Calculated properties

Formula	Symmetry	Case	measured	Theory	Remark	Result
WTe2 (tungsten ditelluride)	Pmn21	-	-	r2SCAN+D3(BJ)	-	volume 26.1 Å³ per atom
h-boron nitride	P63/mmc	uniaxially strained by +1.5% along [1-100]	unstrained BN (P63/mmc): volume = 9.04 Å³/atom (diffraction)	LDA	-	volume 8.7 Å³ per atom
Au2NaN	P4/mmm	-	-	SevenNet-l3i5 (machine-learned potential)	-	shear modulus (Hill average) 18.42 GPa; Young's modulus (Hill average) 50.75 GPa; elastic constant C11 234.4 GPa; elastic constant C12 128.4 GPa; elastic constant C13 8.49 GPa; elastic constant C33 58.53 GPa
ordered Hg0.5Mg0.5Se	P3m1	12% unlike-species pairs, P3m1 ordering	-	MS2	doubtful: the gap is so narrow that the bands may be crossed or inverted	computed band gap 0.06 eV